Calculated properties

According to r2SCAN+D4, C7Y in C2/m, No. 12 has a K0 of 149 GPa. At the r2SCAN level, NSc3Zr(111) in Pm-3m, No. 221 shows a surface energy of 1.4 J/m2. According to HSE06, chalcopyrite zinc germanium phosphide in I-42d, No. 122 has a computed smallest direct band-gap energy Eg,dir of 2.06 eV, a computed fundamental gap including spin–orbit effects of 1.92 eV, a mass per unit volume of 4.13 g/cm^3 and a formation energy with respect to competing phases of -36 meV/atom. Experimentally, it has a smallest direct gap of 2.37 eV (chalcopyrite, 298 K), a band gap of 2.0 eV (single crystal, absorption edge and electroreflectance) and a density of 4.17 g/cm³ (chalcopyrite). At the r2SCAN level, Al3La12N6Y in P4/mmm, No. 123 shows a mass per unit volume of 5.98 g/cm^3, a formation energy with respect to competing phases of 34 meV/atom, an energy of cohesion of 5.16 eV/atom and a DOS at the Fermi level of 0.43 per eV per atom. At the r2SCAN level, BaCaCs2H6 in Fm-3m, No. 225 shows a K0 of 20 GPa. At the r2SCAN level, the (010) surface of Ti3O in Cmmm shows a workfunction of 4.0 eV. According to r2SCAN+rVV10, O2SSeZr2 in P21, No. 4 has a modulus of rigidity of 57 GPa and a Young's modulus of 150 GPa. According to r2SCAN+rVV10, CdLaSb2 in P4/nmm, No. 129 has a mass per unit volume of 7.41 g/cm^3, a formation energy with respect to competing phases of 66 meV/atom, an energy of cohesion of 3.56 eV/atom and a DOS at the Fermi level of 0.58 per eV per atom.